DFT results

Ag3 Ga1 [Pm-3m] | PET-MAD-S 1.6 (machine-learned potential) (remark: without LO-TO splitting) | highest optical phonon frequency at Γ 154 cm-1
Hg1 Pb2 Se4 Sn1 [P2/m] | LDA (remark: without LO-TO splitting) | highest optical phonon frequency at Γ 150 cm-1
wurtzite aluminum phosphide [P63mc] | GGA-PBEsol (remark: without LO-TO splitting) | highest optical phonon frequency at Γ 434 cm-1
Ge2 Mg2 Si1 [Cm] | GGA-PBEsol (remark: without LO-TO splitting) | highest optical phonon frequency at Γ 340 cm-1
As2 Ga4 N1 Sb1 [I-42m] | HSE (remark: without LO-TO splitting) | highest optical phonon frequency at Γ 536 cm-1
Ge1 Si1 [Imm2] | r²SCAN (remark: without LO-TO splitting) | highest optical phonon frequency at Γ 468 cm-1 [observed: Si0.5Ge0.5 (diamond-type random alloy, Fd-3m): highest zone-centre phonon = 490 cm⁻¹ (film, 300 K, Raman scattering)]
TaVIr2O8 [Immm], +1% biaxial strain in the (001) plane, other dimensions held | PET-OMat-S (machine-learned potential) (remark: without LO-TO splitting) | highest optical phonon frequency at Γ 777 cm-1
Co4 Nb3 Zn1 [R-3m], lattice fixed to that of Cr3Co4Zn | GGA-PBEsol (remark: without LO-TO splitting) | highest optical phonon frequency at Γ 337 cm-1
Ca4 Ir1 La4 Ru1 [I4/mmm], (001) plane strained biaxially by -0.5% | GGA-PBEsol (remark: without LO-TO splitting) | highest optical phonon frequency at Γ 216 cm-1
CdB2SiO6 [R-3] | r²SCAN (remark: without LO-TO splitting) | highest optical phonon frequency at Γ 1264 cm-1
O8 Sr6 Zr1 [Fm-3m], at 6 gigapascals | GGA-PBEsol (remark: without LO-TO splitting) | highest optical phonon frequency at Γ 581 cm-1
Ir1 Pt1 Sn4 [P4/mmm], (001) plane strained biaxially by -1.6% | r²SCAN (remark: without LO-TO splitting) | highest optical phonon frequency at Γ 183 cm-1
AgAuCuSbTe4 [P222] | GGA-PBEsol (remark: without LO-TO splitting) | highest optical phonon frequency at Γ 157 cm-1
Ag1 Au1 Ca2 [P4/mmm] | BLYP (remark: without LO-TO splitting) | highest optical phonon frequency at Γ 193 cm-1
LaAlF6 [Fm-3m] | GGA-PBEsol (remark: without LO-TO splitting) | highest optical phonon frequency at Γ 625 cm-1
In5NP3As [R3m] | MACE-MPA-0 (machine-learned potential) (remark: without LO-TO splitting) | highest optical phonon frequency at Γ 511 cm-1
SrAuZnSi2 [I-4m2] | HSE (remark: without LO-TO splitting) | highest optical phonon frequency at Γ 404 cm-1
O6 Sn2 Zr1 [P-31m], lattice fixed to that of ZrGe2O6 | rigid-ion Morse (force field) (remark: without LO-TO splitting) | highest optical phonon frequency at Γ 1039 cm-1
TaNi2Cu [P4/mmm] | EAM (force field) (remark: without LO-TO splitting) | highest optical phonon frequency at Γ 240 cm-1
Ta2PtAl3 [P3m1] | EAM (force field) (remark: doubtful: it relaxed to a cell whose proportions differ from the given one's by over 8%; without LO-TO splitting) | highest optical phonon frequency at Γ 277 cm-1
SrIn2O4 [Pnma] | MACE-MPA-0 (machine-learned potential) (remark: without LO-TO splitting) | highest optical phonon frequency at Γ 563 cm-1
C1 Ge4 Sn1 [I-4m2], at 2 gigapascals | LDA (remark: without LO-TO splitting) | highest optical phonon frequency at Γ 518 cm-1
B2 Mg1 S3 Se1 [Cm] | GGA-PBEsol (remark: without LO-TO splitting) | highest optical phonon frequency at Γ 776 cm-1
InGaAsP [P-4m2] | r²SCAN (remark: without LO-TO splitting) | highest optical phonon frequency at Γ 347 cm-1
Hf3ZrSe5Te3 [P3m1] | r2SCAN+rVV10 (remark: without LO-TO splitting) | highest optical phonon frequency at Γ 249 cm-1
Cs2Mg2PAs [P4mm] | GGA-PBEsol (remark: without LO-TO splitting) | highest optical phonon frequency at Γ 308 cm-1
ZrO2 [Pca21], +3.6% shear strain between [001] and [010] | r²SCAN (remark: without LO-TO splitting) | highest optical phonon frequency at Γ 725 cm-1 [observed: unstrained ZrO2 (monoclinic, P21/c): highest zone-centre phonon = 753 cm⁻¹ (powder, Raman spectroscopy)]
K2GeSnBi2 [P3m1] | HSE (remark: without LO-TO splitting) | highest optical phonon frequency at Γ 188 cm-1
CaZn3Te4 [Pm] | MACE-MPA-0 (machine-learned potential) (remark: without LO-TO splitting) | highest optical phonon frequency at Γ 208 cm-1
Bi1 In2 Sb1 Se4 [P2/m], (001) plane strained biaxially by +0.8% | r²SCAN (remark: without LO-TO splitting) | highest optical phonon frequency at Γ 135 cm-1
Ba1 O3 Sb1 [R-3], (11-20) plane strained biaxially by -1.5% | SevenNet-0 (machine-learned potential) (remark: without LO-TO splitting) | highest optical phonon frequency at Γ 447 cm-1 [observed: unstrained Ba1 O3 Sb1 (breathing-distorted cubic perovskite, Fm-3m): highest zone-centre phonon = 672 cm⁻¹ (powder, Raman scattering)]
In1 Li1 Pd1 Zr1 [F-43m] | SevenNet-l3i5 (machine-learned potential) (remark: without LO-TO splitting) | highest optical phonon frequency at Γ 309 cm-1